crystal  symmetry  method  cell volume per atom [Å3/atom]  experiment
cristobalite-type GeO$_2$  P4$_1$2$_1$2, tetragonal  GGA-PBEsol  14.9  GeO2 (P42/mnm): volume 9.26 Å³/atom (diffraction)